How well do first-principles methods describe ThCr2Si2-type KNi2Se2 (I4/mmm)?

### Debye temperature
| source | value | notes |
|---|---|---|
| r2SCAN | 269 K | calculated |
| lab | 211 K | ThCr2Si2-type tetragonal, powder, calorimetric, specific heat |

### Band gap
| source | value | notes |
|---|---|---|
| LAK | 0.00 eV | calculated |
| PBE | 0.00 eV | calculated |
| r2SCAN | 0.00 eV | calculated |
| HSE06 | 0.00 eV | calculated |
| lab | 0 eV | metallic, no gap |

### Lattice constant a
| source | value | notes |
|---|---|---|
| PBE | 3.962 Å | calculated |
| lab | 3.893 Å | ThCr2Si2-type tetragonal, 15 K, neutron powder diffraction |
| lab | 3.904 Å | diffraction |
| lab | 3.909 Å | 300 K, diffraction |
| lab | 3.91 Å | tetragonal ThCr2Si2-type, powder, diffraction |